Calculated properties

At the r2SCAN meta-GGA level, LaRhGe3 [I4mm, tetragonal] shows a current spin polarization P (majority minus minority) of 0.0 %.

At the HSE06 hybrid DFT level, Tl2Ge2Te3 [R-3m, rhombohedral] shows a theoretical band gap of 0.00 eV.

At the r2SCAN meta-GGA level, Na3TlF6 [R3] shows a clamped-ion dielectric permittivity ε(∞) of 2.10.

According to r²SCAN+rVV10, Al2Te5 [C2/m, monoclinic] has a min. optical phonon freq. (Γ point) of 47 cm^-1, a highest zone-centre phonon wavenumber with the longitudinal-optical (LO) correction of 380 cm^-1 and an average frequency ω_avg of the polar lattice vibrations of 68 cm^-1.

According to r2SCAN meta-GGA, Heusler MgNi2In has a r2SCAN electron-phonon resistivity at 300 K in the lowest-resistivity direction of 6.37 uOhm cm, a ρ_max/ρ_min over crystal directions in r2SCAN of 1, a r2SCAN electron-phonon resistivity at 77 K in the Ziman approximation of 1.16 uOhm cm, a temperature coefficient of resistivity (TCR) due to electron-phonon scattering at 300 K, calculated with r2SCAN of 0.35 % per K, an electron transport lifetime τ_tr at 300 K (Drude model, r2SCAN) of 17.5 fs and a ħω_p (r²SCAN) of 6.63 eV.

At the r²SCAN+rVV10, averaged at 300 K level, Rb2NaTlI6 [Fm-3m, cubic] shows an avg. m_h* of 1.33 m0.

According to r2SCAN meta-GGA, YbCu2Al2 [I4/mmm, tetragonal] has a r2SCAN electron-phonon resistivity at 300 K in the lowest-resistivity direction of 7.95 uOhm cm, a ρ_max/ρ_min over crystal directions in r2SCAN of 1.48, a r2SCAN electron-phonon resistivity at 77 K in the Ziman approximation of 1.43 uOhm cm and a temperature coefficient of resistivity (TCR) due to electron-phonon scattering at 300 K, calculated with r2SCAN of 0.367 % per K.

According to r²SCAN+rVV10, NaAlI4 [P212121, orthorhombic] has an atomic volume of 38.8 Å^3/atom. In the lab, NaAlI4 (Pnma) shows a volume of 41.29 Å³/atom (diffraction).